DFT results

[r²SCAN+D3(BJ)] TeSe₂ (space group No. 5): lattice constant b = 4.254 Å, lattice constant c = 5.331 Å, density = 5.477 g/cm³, mean distance to the nearest neighbour = 2.484 Å, β of the conventional cell = 91.18 °, shortest distance from Te to another atom = 2.605 Å
[HSE06] In2Ga2SbN5 (space group R3m): density of states within about 0.2 eV of the Fermi level = 0.231 states/eV per atom
[PBEsol] rhombohedral cuprous ferrite (remark: doubtful: it relaxed to a cell whose proportions differ from the given one's by over 8%): lowest optical phonon at the zone centre (negative if imaginary) = 137.1 cm⁻¹
[HSE06] Al₃GaHf₂ (space group No. 166): volume = 17.0 Å³ per atom
[PBEsol] TaRu5Si4 (space group P4/mmm): volume = 12.9 Å³ per atom
[HSE06] Al₃IrCa₃Si₂ (space group No. 189): calculated band gap = 0.00 eV
[rVV10] arsenic (As) (space group No. 164): density of states within about 0.4 eV of the Fermi level = 0.153 states/eV per atom, highest zone-centre vibration of the computed cell = 278.6 cm⁻¹
[HSE06] Ni₃W (space group No. 194): formation energy = 0.14 eV per atom
[HSE06] TaLi₃Se₂Te₂ (space group No. 35): lowest optical phonon at the zone centre (negative if imaginary) = 41.55 cm⁻¹
[r2SCAN] Sn3SeS5 (space group R3) (remark: doubtful: it includes the strain energy of another functional's geometry): formation energy = -0.50 eV per atom
[PBEsol] Ba2RuRhSn2 (space group P-4m2), on the lattice of Ba2RuRhGe2: density of states within about 0.2 eV of the Fermi level = 0.844 states/eV per atom
[r²SCAN+rVV10+SOC] Ta2AgCu5 (space group P4/mmm) (remark: doubtful: it includes the strain energy of another functional's geometry): formation energy = 0.18 eV per atom
[r2SCAN] Ca₄Ba₂P₂SbAs (space group No. 107): electron effective mass = 0.55 electron masses
[HSE06] Sn₄S₇Te (space group No. 160): elastic constant C13 = 21.53 GPa, elastic constant C33 = 93.75 GPa, elastic constant C44 = 25.47 GPa, Poisson's ratio (Hill average) = 0.240, longitudinal speed of sound in a polycrystal = 4.115 km/s, transverse speed of sound in a polycrystal = 2.407 km/s
[PBEsol] MgSn4SeTe4 (space group I4mm): formation energy = -0.41 eV per atom
[rVV10] Nb4Si3GeTe4 (space group I-42m): lowest optical phonon at the zone centre (negative if imaginary) = 69.36 cm⁻¹
[MACE-MPA-0 (machine-learned potential)] CoNiPd (space group Imm2): bulk modulus = 181 GPa
[HSE06+D3] Bi₂OS₂ (space group No. 129), +1% (001) biaxial strain: lattice constant a = 3.967 Å, lattice constant c = 13.86 Å, density = 7.588 g/cm³, mean distance to the nearest neighbour = 2.495 Å, shortest distance from O to its first shell of neighbours = 2.336 Å, longest distance from O to its first shell of neighbours = 2.336 Å; vs observed: unstrained Bi2OS2 (P4/nmm): a = 3.961, c = 13.808 Å (powder XRD)
[r2SCAN] Au₆PdAl (space group No. 139), in the MgPdAu₆ lattice: mean distance to the nearest neighbour = 2.827 Å, mean distance from the Al site to its 12 nearest neighbours = 2.827 Å
[SevenNet-0 (machine-learned potential)] CuRh₂Nb (space group No. 123): shear modulus (Hill average) = 49.11 GPa, Young's modulus (Hill average) = 137.3 GPa, elastic constant C11 = 264.4 GPa, elastic constant C12 = 180.9 GPa, elastic constant C13 = 209.3 GPa, elastic constant C33 = 308.7 GPa
[PBEsol+D3(BJ)] H₆O₂ICl (space group No. 160): volume = 13.1 Å³ per atom
[PBEsol] SnPdBaSi₂ (space group No. 107): lowest optical phonon at the zone centre (negative if imaginary) = 85.15 cm⁻¹
[HSEsol] Ga₂Ag₄ZrSc (space group No. 187): density of states within about 0.2 eV of the Fermi level = 0.232 states/eV per atom
[r2SCAN] AgMg₂Eu (space group No. 63): calculated band gap = 0.00 eV